compound; symmetry; method; volume [Å^3/atom]; experimental value
Li₂PrNpO₂Se₂; #99; r2SCAN; 18.3; -
Nb₆Cu₇; #166; r2SCAN; 14.4; -
Tl₂TiBr₂F₄; #139; r2SCAN; 22.3; -
Mg₂Ag₃; #139; r2SCAN; 17.8; -
Zr3Ag2; I4/mmm; r2SCAN; 20.6; -
LaMg₂InSn; #63; r2SCAN; 26.3; -
Pd₃In₂As; #63; r2SCAN; 18.8; -
BaIn₂Sn₈; #12; r2SCAN; 30.5; -
La2AuIn3; Pmm2; r2SCAN; 27.3; -
C₁₆H₁₄N₄O₄; #14; r2SCAN+rVV10; 9.6; -
RhPt₂Zn₃; #123; r2SCAN; 13.8; -
Ag₂CuRhO₄; #10; r2SCAN+U; 12.6; -
Cr₅Mn; #65; r2SCAN; 13.3; -
Ba₄SbIBr₂; #10; r2SCAN+rVV10; 39.3; -
Sr₂LaPaS₆; #146; r2SCAN+rVV10; 28.5; -
HgCd(SCN)₄ (cadmium mercury thiocyanate); #82; r2SCAN; 20.5; -
Rb₂HfBr₅F; #107; r2SCAN+rVV10; 31.8; -
Hf3Ta2Ga3; P63/mcm; r2SCAN; 18.2; -
Ba₂ScAlO₅; #8; r2SCAN; 15.6; -
Y₈MgNi₂Al; #44; r2SCAN; 26.0; -
BaVN₂; #64; r2SCAN; 16.5; -
Sc2HfNbN4; P2/m; r2SCAN; 11.2; -
BaNi₁₀P₆; #64; r2SCAN; 13.2; -
C₉H₁₀; #14; r2SCAN+rVV10; 8.6; volume = 9.43 Å³/atom (180 K, diffraction)